Task: estimate the HSEsol result for VCo3Zn2 in #123.
Answer: mean atomic volume 11.1 A^3/atom

Task: estimate the AM05 result for WPd4 in #87.
Answer: near-Fermi-level density of states (DOS, window half-width ≈ 0.2 eV) 0.755 states/eV per atom

Q: What does PBEsol give for WO3 in #60 (-1% uniaxial strain parallel to [100])?
A: The mean atomic volume is 13.8 A^3/atom.
In the lab, unstrained WO3 (P21/c) shows a volume of 13.22 Å³/atom (diffraction).

Task: estimate the optB88-vdW result for Ba2AuCu in #160.
Answer: bulk modulus K 20 GPa

Task: estimate the HSE06 result for Cd2AsI in #122 (in the unit cell of Cd2AsBr) (remark: without LO-TO splitting).
Answer: ω_max(Γ) 265 cm-1

Task: estimate the rev-vdW-DF2 result for delta-AuSn in #194 (-0.5% uniaxial strain parallel to [0001]).
Answer: near-Fermi-level density of states (DOS, window half-width ≈ 0.2 eV) 0.341 states/eV per atom, average vF 11.34 10⁵ m/s, strain energy 0.178 meV atom⁻¹ and uniaxial stress (+ tensile, − compressive) -0.576 GPa

Task: estimate the r2SCAN result for KSc2BiO6 in #146 (at a pressure of 8 GPa).
Answer: static dielectric constant ε0 12.6

Task: estimate the HSE06 result for CsRb2LiF4 in Imm2.
Answer: computed lowest direct band-gap energy E_dir 6.994 eV, hole conductivity effective mass (directional harmonic mean) 3.939 m₀, arithmetic mean of the Voigt and Reuss shear moduli 8.39 GPa, polycrystalline Young's modulus (Hill) 22.77 GPa, ν_VRH 0.357 and longitudinal sound velocity vl (polycrystalline) 3.125 km s⁻¹

Task: estimate the MS-PBEl result for Ti2PtAg in P4/mmm.
Answer: mean atomic volume 15.9 A^3/atom

Task: estimate the SCAN result for HfTa2W3C6 in #99.
Answer: computed band-gap energy 0.00 eV

Q: What does r2SCAN give for Li2SnSSe2 in #44?
A: The mean atomic volume is 24.3 A^3/atom.

Task: estimate the r2SCAN result for AgInSe2 in #166 (+0.75% (11-20) biaxial strain).
Answer: near-Fermi-level density of states (DOS, window half-width ≈ 0.2 eV) 0.217 states/eV per atom, average vF 3.414 10⁵ m/s, strain energy 0.843 meV atom⁻¹ and average in-plane normal stress (+ tensile, − compressive) 0.795 GPa